Simulation summary

DD-RSH-CAM gives corundum-type In2S3 a calculated band-gap energy of 1.47 eV. In the lab, In2S3 (I41/amd) shows a band gap of 2.12 eV (powder, optical characterisation).